Simulation summary

* Mg3ZnO4 in Cmmm: rigid-ion Morse (force field) volume 9.4 Å³ per atom
* 1T-RhTe2 in P-3m1: r2SCAN+rVV10 volume 24.1 Å³ per atom [measured: RhTe2 (Pa-3): volume 22.27 Å³/atom (diffraction)]